r²SCAN gives NaCa3SbO6 (R-3c, rhombohedral) a r2SCAN E_g w/o SOC of 4.12 eV. r²SCAN predicts that BaAg2GeSe2S2 (C2, monoclinic) has a r2SCAN E_g w/o SOC of 0.78 eV. r²SCAN predicts that K3La3HfSe8 (R-3m) has a r2SCAN E_g w/o SOC of 2.13 eV. r²SCAN gives Cu2CdGeSeS3 (Cm, monoclinic) a r2SCAN E_g w/o SOC of 0.61 eV. r²SCAN predicts that Fr2LaAgBr6 (Fm-3m, cubic) has a r2SCAN E_g w/o SOC of 3.73 eV. r²SCAN predicts that γ-lithium boronitride has a r2SCAN E_g w/o SOC of 3.85 eV. r²SCAN gives Rb2MgHf2Se6 (C2/m, monoclinic) a r2SCAN E_g w/o SOC of 1.73 eV. r²SCAN gives NH4AlCl4 (I41/a, tetragonal) a r2SCAN E_g w/o SOC of 5.98 eV. r²SCAN gives Sr3AsN (Imma, orthorhombic) a r2SCAN E_g w/o SOC of 0.99 eV. r²SCAN predicts that C18H16O4 (P-1, triclinic) has a r2SCAN E_g w/o SOC of 2.56 eV. r²SCAN gives C6H3KN2O4 (Cc, monoclinic) a r2SCAN E_g w/o SOC of 2.66 eV. r²SCAN predicts that PbCdTeO6 (P-31c) has a r2SCAN E_g w/o SOC of 1.18 eV. r²SCAN predicts that C10H14Cl4N4Zn (C2/c, monoclinic) has a r2SCAN E_g w/o SOC of 3.22 eV. r²SCAN gives C2H6O6Zn (P21/c, monoclinic) a r2SCAN E_g w/o SOC of 4.98 eV. r²SCAN gives Mg6Bi2PN (Fm-3m, cubic) a r2SCAN E_g w/o SOC of 0.92 eV. r²SCAN predicts that iodine(III) fluoride (IF3) (Pnma, orthorhombic) has a r2SCAN E_g w/o SOC of 2.53 eV. r²SCAN predicts that KUTaS6 (P312, trigonal) has a r2SCAN E_g w/o SOC of 1.16 eV. r²SCAN gives C6H6N4Ni (Pbcn, orthorhombic) a r2SCAN E_g w/o SOC of 2.14 eV. r²SCAN predicts that CsTl2PbBr5 (Immm, orthorhombic) has a r2SCAN E_g w/o SOC of 2.77 eV. r²SCAN predicts that BaHfGeO5 (C2/c, monoclinic) has a r2SCAN E_g w/o SOC of 4.23 eV. r²SCAN gives CsLaTeBr2 (Cmcm, orthorhombic) a r2SCAN E_g w/o SOC of 1.48 eV. r²SCAN gives AgZnAlF6 (P-31c, trigonal) a r2SCAN E_g w/o SOC of 3.03 eV. Experiment gives Ag2Nb4O11 (R3c) a band gap of 3.1 eV. r²SCAN predicts that Ag2Nb4O11 (R3c, rhombohedral) has a r2SCAN E_g w/o SOC of 2.72 eV. r²SCAN predicts that C13H10N2O4 (P-1, triclinic) has a r2SCAN E_g w/o SOC of 2.43 eV. r²SCAN predicts that CsNa3PbO4 (P-1, triclinic) has a r2SCAN E_g w/o SOC of 2.06 eV. Measurements on ZrS2 (P-3m1) find a band gap of 1.82 eV. r²SCAN predicts that zirconium disulphide (ZrS2) (P63/mmc, hexagonal) has a r2SCAN E_g w/o SOC of 1.17 eV. r²SCAN gives Ca6N3Br2F (P-3m1, trigonal) a r2SCAN E_g w/o SOC of 2.68 eV. r²SCAN gives C10H16N2O8Pd (P1, triclinic) a r2SCAN E_g w/o SOC of 3.01 eV. r²SCAN gives lithium borocarbide (LiBC) (P63/mmc, hexagonal) a r2SCAN E_g w/o SOC of 1.09 eV. When Si (diamond cubic, Fd-3m) is measured, the band gap is 1.1 eV. r²SCAN gives elemental silicon (Si) (P21/m, monoclinic) a r2SCAN E_g w/o SOC of 0.45 eV. r²SCAN gives KInSiS4 (Cmcm) a r2SCAN E_g w/o SOC of 2.07 eV. r²SCAN gives AgGaP2O7 (P21/c, monoclinic) a r2SCAN E_g w/o SOC of 3.53 eV.